First-principles data

We ran r2SCAN on Sc3RhAg2 (space group Cmmm) and found that its cell volume per atom is 18.8 Å³/atom.
When Nb<sub>2</sub>(PO<sub>4</sub>)<sub>3</sub> (space group Pbcn, #60) is calculated with r2SCAN, the cell volume per atom is 13.9 Å³/atom. In experiments on Nb2(PO4)3 (R-3c), the volume is 14.21 Å³/atom (diffraction).